First-principles data

compound, space group, system, theory, remark, result, observed
VTa2NbN4, "P3m1, no. 156", at 3 GPa, r²SCAN, -, D(E) averaged from about 0.2 eV below to about 0.2 eV above EF 0.309 states/eV per atom, -
Ge3SSe2, "Immm, no. 71", -, PBE, -, formation energy -0.21 eV atom⁻¹, -
Sr2FeTeO6, "I4/m, no. 87", -, PW91+U, doubtful, D(E) averaged from about 0.2 eV below to about 0.2 eV above EF 0.071 states/eV per atom; spin polarisation near the Fermi level -37.40 %, -
In2TeSe, -, 2D sheet, r²SCAN, doubtful, E_vac − E_CBM 4.39 eV, -
BaSnO2, Pma2, -, rev-vdW-DF2, -, theoretical energy gap 1.75 eV, -
TaNbO5, "Pmc21, no. 26", +0.75% uniaxial strain along [010], AM05, -, theoretical energy gap 2.53 eV, -
FeNi, Pm-3m, -, revTPSS, -, cell volume per atom 11.1 Å³ per atom, FeNi (P4/mmm): volume 11.49 Å³/atom (diffraction)
FeRhAl2, "Fm-3m, no. 225", -, r²SCAN, -, ν (Hill average) 0.240; longitudinal sound velocity vl (polycrystalline) 7.263 km/s; shear sound speed (polycrystalline) 4.250 km/s; θD from the mean sound velocity 606.2 K, -
TaSiC2, "P63mc, no. 186", -, PET-OMAD-S (machine-learned potential), -, lowest q = 0 optical phonon frequency ν_opt (minus sign if imaginary) 56.02 cm-1, -
Ca2AuAs, "Fm-3m, no. 225", -3% biaxial strain in the (110) plane, PBEsol, -, lowest q = 0 optical phonon frequency ν_opt (minus sign if imaginary) 57.16 cm-1, -
Hf2TiSe4Te2, "P3m1, no. 156", +0.8% biaxial strain in the (0001) plane, r2SCAN+D3(BJ), -, a-axis lattice constant 3.782 Å; cell length c 19.04 Å; mass density 6.874 g cm⁻³; mean nearest-neighbour distance 2.677 Å; shortest Ti–neighbor distance in the first coordination shell 2.558 Å; distance from titanium to the furthest atom in its first coordination sphere 2.811 Å, -
Ag2CuSn, "Pmn21, no. 31", -2.4% biaxial strain in the (001) plane, PBE, -, D(E) averaged from about 0.2 eV below to about 0.2 eV above EF 0.269 states/eV per atom; strain energy Es 6.155 meV atom⁻¹; direction-averaged in-plane stress σip (positive for tension) -1.896 GPa, -